When sodium cobalt gallium oxide (Na<sub>2</sub>CoGaO<sub>4</sub>) (P-3m1, #164) (at p = 10 GPa) is calculated with PBE, the change in volume is -6.590 %.

When titanium tin oxide (Ti<sub>2</sub>SnO<sub>6</sub>) (C222, #21) is calculated with HSE06, the computed smallest direct gap is 5.060 eV.

When polar orthorhombic HfO<sub>2</sub> (Pca2<sub>1</sub>, #29) (uniaxial strain ∥ [010]: -0.8%) is calculated with SCAN, the electron effective mass is 1.84 electron masses.

We ran PBE on intermetallic MnCoNi<sub>2</sub> (Pmmm, #47) (uniaxial strain ∥ [001]: -4.5%) and found that its magnetic moment is 0.0 μB per atom.

We ran LDA on scandium silver bromide (ScAgBr<sub>4</sub>) (P2/m, #10) and found that its bulk modulus is 21 GPa.

When marcasite FeS2 (Pnnm) (-1% biaxial strain in the (001) plane) is calculated with HSE06, the computed band gap is 2.1 eV.

When tin germanide (SnGe) (I-4m2, #119) is calculated with r²SCAN (remark: doubtful: it includes the strain energy of another functional's geometry), the formation energy is 0.3 eV per atom.

When hafnium tungsten nitride (HfWN<sub>2</sub>) (P-6, #174) is calculated with PBE, the volume is 12 Å³ per atom.

We ran PBE on hexagonal La<sub>2</sub>O<sub>3</sub> ((0001)-plane biaxial strain: +1%, cell clamped out of plane) and found that its mean distance to the nearest neighbour is 2.463 Å, its shortest distance from La to its first shell of neighbours is 2.388 Å and its longest distance from La to its first shell of neighbours is 2.762 Å.

We ran PET-OMat-S (machine-learned potential) on NbMnB (Fmmm) and found that its lowest optical phonon at the zone centre (negative if imaginary) is -239.7 cm⁻¹.

We ran PET-OMAD-S (machine-learned potential) on intermetallic Nb<sub>3</sub>NiZn (I4mm, #107) (uniaxial strain ∥ [100]: +1.6%) and found that its volume is 15 Å³ per atom.

When Ca2BiTaO6 (P4/mmm) is calculated with PBE (remark: doubtful), the density of states within about 0.2 eV of the Fermi level is 0.106 states/eV per atom.

We ran PBE on GeZr<sub>3</sub>O<sub>8</sub> (P-4m2, #115) and found that its computed smallest direct gap is 1.018 eV.

We ran PBE+D3(BJ) on RbC8 (Fddd) (remark: doubtful) and found that its density of states within about 0.4 eV of the Fermi level is 0.182 states/eV per atom.

We ran PBE on MnIn4 (Im-3m) and found that its computed band gap is 0.0 eV.

We ran PBEsol on Ge<sub>2</sub>Sc<sub>2</sub>Te<sub>5</sub> (P-3m1, #164) (at the lattice parameters of Ge<sub>2</sub>Au<sub>2</sub>Te<sub>5</sub>) and found that its mean distance to the nearest neighbour is 2.820 Å and its mean distance from the Sc site to its 6 nearest neighbours is 2.855 Å.

We ran EAM (force field) on L12 PdAu<sub>3</sub> (Pm-3m, #221) (uniaxial strain ∥ [001]: -3%) (remark: without LO-TO splitting) and found that its highest zone-center phonon is 150 cm⁻¹.

We ran r²SCAN on Ru (Fm-3m, #225) and found that its volume is 14 Å³ per atom. In experiments on Ru (P63/mmc), the volume is 13.57 Å³/atom (diffraction).

We ran TPSS on a nanosheet of cadmium oxide (CdO) (at the lattice parameters of SnO) and found that its electron affinity is 4.7 eV.

We ran PBE+D3(BJ) on CuAu-ordered Ga<sub>2</sub>PAs and found that its bulk modulus is 76 GPa.

When Tl2Ga2SeTe3 (Fmm2) (at 4.5 GPa) is calculated with MACE-MPA-0 (machine-learned potential), the volume is 27 Å³ per atom.

We ran PET-OMat-S (machine-learned potential) on Hf<sub>2</sub>TiSiO<sub>8</sub> (I-4m2, #119) and found that its volume is 12 Å³ per atom.

When intermetallic MnFeCo<sub>3</sub>Ni<sub>3</sub> (P-4m2, #115) ((001)-plane biaxial strain: +3.6%, cell clamped out of plane) is calculated with LDA, the density of states within about 0.2 eV of the Fermi level is 1.248 states/eV per atom, the spin polarisation near the Fermi level is -3.64 % and the largest spin moment on one atom is 2.746 μB.

We ran r²SCAN on WP (F-43m) and found that its volume is 20 Å³ per atom. When WP (Pnma) is measured, the volume is 14.39 Å³/atom (diffraction).